{"formula": "ScCrO4", "sg": "I41/amd", "case": "(110) surface, 4.8 Å film", "xc": "r2SCAN", "ionization potential (IP) [eV]": 5.9}
{"formula": "NaMoO3F", "sg": "P21/m", "xc": "r2SCAN", "calculated band gap [eV]": 3.6}
{"formula": "SrGaAlS₄", "sg": "No. 125", "xc": "r2SCAN", "directional harmonic mean hole mass ⟨1/m_h*⟩⁻¹ [m_e]": 0.905}
{"formula": "ScPdGa₄", "sg": "No. 11", "xc": "WC", "mean density of states in a window of roughly ±0.4 eV centred on E_F [states/eV per atom]": 0.304}
{"formula": "cotunnite (lead(II) chloride)", "sg": "No. 62", "case": "(110) facet, slab thickness = 7.2 Å", "xc": "LDA", "electron affinity [eV]": 3.6}
{"formula": "Zr2N", "sg": "I41/amd", "case": "O substituting for N, 1 in 10", "xc": "r2SCAN+D3(BJ)-ATM", "substitution energy E_sub [eV]": -1.6}
{"formula": "SnSi₂As₄", "sg": "No. 111", "case": "substitutional Al impurity at the Sn site, substituted fraction x = 1/4", "xc": "HSE06", "remark": "doubtful: it includes the strain energy of another functional's geometry", "substitution energy E_sub [eV]": -0.3}
{"formula": "ReW₂Ni₁₂", "sg": "No. 87", "xc": "PBEsol", "elastic constant C33 [GPa]": 362.3, "elastic constant C44 [GPa]": 166.9, "Γ-point frequency of the computational cell's topmost phonon branch [cm^-1]": 297.3, "mixing energy relative to ReNi₄ and WNi₄ in the I4/m structure [meV/atom]": -2.335, "Poisson's ratio (Hill)": 0.312, "polycrystalline longitudinal elastic wave velocity v_l [km/s]": 5.836}
{"formula": "Mg₄La₂PtCu", "sg": "No. 38", "case": "substitutional Co impurity at the Cu site, substituted fraction x = 1/4", "xc": "MACE-MPA-0 (machine-learned potential)", "substitution energy E_sub [eV]": 0.3}
{"formula": "yttrium orthovanadate", "sg": "No. 141", "case": "substitutional Cd impurity at the vanadium site, substituted fraction x = 1/6", "xc": "PBEsol", "M_tot per cell [μ_B]": 3, "maximum site-projected spin moment [μ_B]": 0.537}
{"formula": "Au₆Ag₂Zn₃", "sg": "No. 12", "xc": "r2SCAN+SOC", "mean density of states in a window of roughly ±0.4 eV centred on E_F [states/eV per atom]": 0.252}
{"formula": "cation-ordered rock-salt lithium orthoniobate", "case": "substitutional Cd impurity at the Li site, substituted fraction x = 1/12", "xc": "HSE06", "calculated widest gap in the density of states around E_F [eV]": 3.181, "calculated occupied-unoccupied gap [eV]": 1.502, "M_tot per cell [μ_B]": 1, "maximum site-projected spin moment [μ_B]": 0.469}
{"formula": "antiperovskite Sr₃SnO", "sg": "No. 221", "xc": "PBEsol", "B_0 [GPa]": 49}
{"formula": "La₂In(001)", "sg": "No. 62", "case": "slab thickness = 4.9 Å", "xc": "PBEsol", "mean distance to the closest neighbouring atom [angstrom]": 3.210, "film thickness measured between the outermost atomic centers [angstrom]": 3.570, "shortest interatomic distance [angstrom]": 3.122}
{"formula": "AuGaTe₃(010)", "sg": "No. 2", "case": "slab thickness = 6.4 Å", "xc": "mBEEF", "remark": "doubtful: it includes the strain energy of another functional's geometry", "E_surf [J m⁻²]": 0.1}
{"formula": "filled skutterudite CeFe₄As₁₂", "xc": "PBEsol", "cell parameter a [angstrom]": 8.205, "experiment": "a = 8.296 Å (X-ray diffraction)"}
{"formula": "CaPb4S5", "sg": "I4/m", "case": "neutral Pb interstitial, 30-atom cell, from the pure elements", "xc": "HSE06", "remark": "doubtful: it includes the strain energy of another functional's geometry", "E_form [eV]": 3.1}
{"formula": "VFe₄AlSi₂", "sg": "No. 166", "xc": "PET-OMat-S (machine-learned potential)", "remark": "without LO-TO splitting", "maximum zone-center phonon frequency (no LO-TO splitting) [cm^-1]": 377}
{"formula": "LiBaBi", "sg": "P63/mmc", "xc": "vdW-DF-cx", "remark": "without LO-TO splitting", "maximum zone-center phonon frequency (no LO-TO splitting) [cm^-1]": 344}
{"formula": "GdSbO₄", "sg": "No. 13", "xc": "HSE06", "magnetic moment [μB/atom]": 1.2}
{"formula": "Zr₃In", "case": "(0001) thin film, roughly 10 Å in thickness, outermost In sites occupied by Al", "xc": "v2-sregTM", "work function [eV]": 4.1}
{"formula": "V₃Cr₂Al₂", "sg": "No. 166", "case": "neutral Cr monovacancy, 28-atom supercell", "xc": "r2SCAN", "remark": "doubtful", "mean density of states in a window of roughly ±0.4 eV centred on E_F [states/eV per atom]": 0.616, "spin polarisation near the Fermi level [%]": 11.96, "M_tot per cell [μ_B]": 2.168, "maximum site-projected spin moment [μ_B]": 2.351}
{"formula": "cubic perovskite strontium metasilicate", "case": "substitutional Lu impurity at the Sr site, substituted fraction x = 1/8", "xc": "PBEsol", "cell parameter a [angstrom]": 3.669, "mean distance between the dopant and its 12 nearest neighbours [angstrom]": 2.523, "ΔV/V (per-atom volumes) [%]": 1.447}
{"formula": "Pb₇S₃Se₂Te₂", "sg": "No. 1", "case": "substitutional Sb impurity at the Se site (site 2 of 2), substituted fraction x = 1/4", "xc": "HLE16", "calculated widest gap in the density of states around E_F [eV]": 1.064, "calculated occupied-unoccupied gap [eV]": 0.000}
{"formula": "Sr₂SiS₄", "sg": "No. 11", "case": "substitutional I impurity at the S site (site 2 of 3), substituted fraction x = 1/16", "xc": "r2SCAN+D3(BJ)", "substitution energy E_sub [eV]": 1.8}
{"formula": "La₃NbO₇", "sg": "No. 63", "case": "substitutional Sc impurity at the La site (4-fold site), substituted fraction x = 1/12", "xc": "HSE06", "calculated widest gap in the density of states around E_F [eV]": 4.366, "calculated occupied-unoccupied gap [eV]": 4.366, "experiment": "undoped La3NbO7 (phase not stated): band gap 3.9 eV (powder)"}
{"formula": "Sr2TiRuO6", "sg": "Fm-3m", "xc": "HSE06", "mean density of states in a window of roughly ±0.4 eV centred on E_F [states/eV per atom]": 0.168, "spin polarisation near the Fermi level [%]": -100, "maximum site-projected spin moment [μ_B]": 1.298}
{"formula": "NbWCo6", "sg": "P-6m2", "case": "neutral C interstitial, 24-atom cell, from the pure elements", "xc": "SevenNet-l3i5 (machine-learned potential)", "E_form [eV]": 1.0}
{"formula": "Sn₂ZrF₈", "sg": "No. 12", "xc": "r2SCAN+rVV10", "remark": "doubtful: it includes the strain energy of another functional's geometry", "ΔH_f [eV atom⁻¹]": -3.2}
{"formula": "SnZr₂MoS₈", "sg": "No. 12", "case": "neutral Sn antisite on the S site (next to 1 Sn and 2 Zr), relative to the pure elements, supercell of 24 atoms", "xc": "r2SCAN", "E_form [eV]": 1.0}
{"formula": "MoW2Pt6Cu3", "sg": "Cmmm", "xc": "EAM (force field)", "G_H [GPa]": 46.32, "E_VRH [GPa]": 128.6, "Γ-point frequency of the computational cell's topmost phonon branch [cm^-1]": 202.0, "mixing energy relative to WPt₂Cu and MoPt₂Cu in the P4/mmm structure [meV/atom]": 0.104, "Poisson's ratio (Hill)": 0.387, "polycrystalline longitudinal elastic wave velocity v_l [km/s]": 3.820}
{"formula": "Sn₆SiGe₃", "sg": "No. 44", "xc": "PET-OMAD-S (machine-learned potential)", "ΔH_f [eV atom⁻¹]": 0.1}